GGA-PBE run on trigonal NbTaN₂ (No. 164), (0001) plane strained biaxially by +2.4% finished: a = 3.047 Å, length of lattice vector c = 11.06 Å, crystal density = 11.27 g/cc, avg. NN distance r_NN = 2.231 Å, shortest center-to-vertex distance in the Nb coordination polyhedron = 2.232 Å, largest Nb–ligand distance in the first coordination shell = 2.247 Å
GGA-PBE run on wurtzite AlN, [11-20] axis strained uniaxially by -4.5% finished: lowest ω_opt(Γ) (< 0 if imaginary) = 222.3 cm-1, mean clamped-ion dielectric constant = 4.527 [measured: unstrained AlN (P63mc): electronic permittivity = 4.6]
GGA-PBE run on L12 AuPd₃, (110) plane strained biaxially by +1% finished: average DOS within approximately ±0.2 eV of the Fermi level = 1.327 states/eV per atom, strain energy per atom = 2.343 meV per atom, half-trace of the in-plane stress tensor (compression negative) = 2.317 GPa
MS2 run on cubic ZrBaO₃ (No. 221) finished: calculated energy band gap = 3.48 eV [measured: band gap = 5.0 eV (perovskite, powder, optical spectroscopy)]
PBE+D3 run on hexagonal BaSb₂ (No. 191) finished: bulk modulus B_0 = 33 GPa
GGA-PBEsol run on CLYC (YLiCs₂Cl₆), [110] axis strained uniaxially by -1% (remark: doubtful) finished: hole conductivity effective mass (directional harmonic mean) = 1.486 m_0
r²SCAN run on trigonal CeSrO₃ (No. 156), ε_biax = +2.4% in the (0001) plane, all other strains zero finished: strain energy per atom = 15.43 meV per atom, half-trace of the in-plane stress tensor (compression negative) = 6.801 GPa
GGA-PBE run on Ag3CuI4 (P-43m), +0.8% biaxial strain in the (110) plane finished: hole conductivity effective mass (directional harmonic mean) = 0.484 m_0, strain energy per atom = 0.521 meV per atom, half-trace of the in-plane stress tensor (compression negative) = 0.322 GPa
SevenNet-0 (machine-learned potential) run on rhombohedral BiScY₂O₆ (No. 146) finished: elastic tensor component C44 = 52.84 GPa, isotropic Poisson ratio (VRH) = 0.342, polycrystalline longitudinal sound velocity = 5.767 km/s, speed of sound (shear waves, polycrystal) = 2.828 km/s, θ_D from the mean sound velocity = 386.1 K
GGA-PBEsol run on orthorhombic Ti₃HfSi₄ (No. 25) finished: average DOS within approximately ±0.2 eV of the Fermi level = 0.536 states/eV per atom
GGA-PBE run on cubic OsMnTi₂ (No. 225), at a pressure of 6 GPa finished: average DOS within approximately ±0.2 eV of the Fermi level = 0.647 states/eV per atom, mean carrier speed at the Fermi energy = 4.412 10⁵ m/s, near-E_F spin polarization = -25.24 %, max. atomic spin moment m_s = 0.638 Bohr magnetons
PBE+D3(BJ) run on trigonal ReSnS₂Se₂ (No. 156) finished: ΔE_f = -0.16 eV/atom
GGA-PBEsol run on hexagonal AlInO₃ (No. 194), (0001) plane strained biaxially by +0.75% finished: hole conductivity effective mass (directional harmonic mean) = 1.403 m_0, strain energy per atom = 1.086 meV per atom, half-trace of the in-plane stress tensor (compression negative) = 2.359 GPa
r²SCAN run on zinc-blende FeN (F-43m), +1% biaxial strain in the (001) plane (remark: without LO-TO splitting) finished: highest Γ-point phonon frequency = 656 cm-1
GGA-PBE run on gray Se (remark: doubtful) finished: average volume per atom = 29.6 A^3/atom [measured: volume = 27.10 Å³/atom (diffraction)]
HSEsol run on rhombohedral Li₅NCl₂ (No. 166), at a pressure of 12 GPa finished: calculated energy band gap = 2.84 eV
GGA-PBE run on B2 AlNi (No. 221) finished: a = 2.893 Å, crystal density = 5.876 g/cc, avg. NN distance r_NN = 2.505 Å, shortest center-to-vertex distance in the Al coordination polyhedron = 2.505 Å, largest Al–ligand distance in the first coordination shell = 2.505 Å [measured: a = 2.88 Å, density = 5.86 g/cm³]
MACE-MPA-0 (machine-learned potential) run on rhombohedral Zn₄CdAu₂Ir (No. 166) finished: average volume per atom = 16.0 A^3/atom
GGA-PBEsol run on L10 CoPt (P4/mmm) finished: total magnetic moment per atom = 1.10 μB per atom [measured: net moment = 1.2 μB/atom]
GGA-PBE run on rhombohedral SnSTe (No. 160) finished: average volume per atom = 28.5 A^3/atom
GGA-PBE run on orthorhombic NbTiSi₂ (No. 47) (remark: without LO-TO splitting) finished: highest Γ-point phonon frequency = 390 cm-1
PET-MAD-S 1.6+D3(BJ) (machine-learned potential) run on tetragonal SrK₄Se₂F₂ (No. 123) finished: average volume per atom = 34.6 A^3/atom
r²SCAN run on cubic Al₄Sb₃P (No. 215) finished: Hill-averaged shear modulus G_H = 35.57 GPa, E_Hill = 89.70 GPa, elastic tensor component C11 = 95.96 GPa, elastic tensor component C12 = 45.80 GPa, elastic tensor component C44 = 44.96 GPa
GGA-PBEsol run on SrPbZr2O6 (I-42m) finished: average volume per atom = 13.8 A^3/atom